When orthorhombic Ca₂ScO₃ (space group Immm, No. 71) is calculated with r²SCAN, the volume is 13 Å^3/atom.
When monoclinic InAlTe₃ (space group P2₁/c, No. 14) is calculated with r2SCAN+rVV10, the volume is 34 Å^3/atom.
We ran r2SCAN+rVV10 on K3Er2BiTe6 (space group C2/m) and found that its volume is 35 Å^3/atom.
We ran r²SCAN on Ba2RhZn6 (space group P-3m1) and found that its volume is 23 Å^3/atom.
We ran r²SCAN on tetragonal CaPt₂GaAl (space group I4̄m2, No. 119) and found that its volume is 19 Å^3/atom.
When trigonal Rb₂MgMnH₆ (space group P3̄m1, No. 164) is calculated with r²SCAN, the volume is 15 Å^3/atom.
We ran r2SCAN+rVV10 on orthorhombic Cs₂BiTe₃ (space group Cmcm, No. 63) and found that its volume is 46 Å^3/atom.
We ran r2SCAN+rVV10 on cubic Ba₄SiAs₄ (space group P4̄3n, No. 218) and found that its volume is 33 Å^3/atom. When Ba4SiAs4 (P-43n) is measured, the volume is 32.73 Å³/atom (diffraction).